Computed values

At the PBE+SOC level, body-centered cubic Rb shows a cell volume per atom of 73.9 Å³/atom. Experiment gives it a volume of 88.14 Å³/atom (77 K, diffraction).